Calculated properties

| Compound | Symmetry | System | Theory | Remark | Result | lab value |
|---|---|---|---|---|---|---|
| Mg3P2 | P-3m1 | (10-11) surface, 12.5 Å film | optB88-vdW | - | conduction band minimum below the vacuum level 4.51 eV | - |
| (001) bcc elemental iron surface | Im-3m | 9.9 Å film | PBEsol | doubtful: it includes the strain energy of another functional's geometry | surface formation energy 3.00 J/m^2 | Fe (δ, Im-3m): mean surface energy 2.08 J/m² (solid at melting point) |
| Sn₃S₂Te₃Se | - | two-dimensional (2D) nanosheet | SCAN | doubtful | valence band maximum below the vacuum level 5.71 eV | - |
| Mo2S3Se | P3m1 | neutral Mo-on-S antisite (site 3 of 3), 24-atom cell | rev-vdW-DF2 | - | mean outward relaxation of the nearest neighbours around the defect -0.074 angstrom; displacement d_max of the most displaced host atom 0.095 angstrom | - |
| NiNaKF₆ | F-43m | - | r2SCAN | - | crystallographic density Dx 3.316 g/cm^3; avg. NN distance rNN 1.997 angstrom; lattice parameter a 7.777 angstrom; average distance d_avg from K to the 12 nearest atoms 2.754 angstrom; average distance d_avg from Na to the 12 nearest atoms 2.754 angstrom | - |
| HfGeSn₂O₈ | Immm | - | PBE | - | bulk modulus B 183 GPa | - |
| GaScN₂ | P3m1 | - | PBEsol | - | calculated Eg 2.04 eV | - |
| Ta3NbW4 | Pmmm | - | PBEsol | - | ΔHf -0.07 eV per atom | - |
| LaAu3 | - | (0001) film, about 7 Å thick | PBEsol | - | vacuum work function 3.77 eV | - |
| Cd₈Rb₂As₃P₃ | P2/m | - | SevenNet-l3i5 (machine-learned potential) | - | volume 27.5 Å³/atom | - |
| (11-20) Al₃BAs₄ surface | R3m | 9.6 Å film | HSE06 | - | conduction band minimum below the vacuum level 4.23 eV | - |
| TaTiSi₄ | F222 | Vac_Si× (14-fold site), 36-atom cell, from the pure elements | PBEsol | - | formation energy E_f 2.51 eV | - |
| (11-20) Zn₃MgO₄ surface | R3m | 6.4 Å film | PBE | - | calculated Eg 1.70 eV | Zn3MgO4 (alloy, P63mc): band gap 3.83 eV (film, optical absorption) |
| GeBiSbTe₄ | Cm | two-dimensional (2D) nanosheet, 1 layer | rev-vdW-DF2 | - | avg. NN distance rNN 2.972 angstrom; out-of-plane distance between the outermost atoms 11.29 angstrom; lattice parameter a 4.278 angstrom; lattice constant b 7.406 angstrom | - |
| In₈NiCuAg₂ | P422 | - | SevenNet-l3i5 (machine-learned potential) | - | bulk modulus B 57 GPa | - |
| MnCoNi6 | P4/mmm | neutral Ni-on-Co antisite, 32-atom cell | PBE | - | mean outward relaxation of the nearest neighbours around the defect 0.008 angstrom; displacement d_max of the most displaced host atom 0.009 angstrom | - |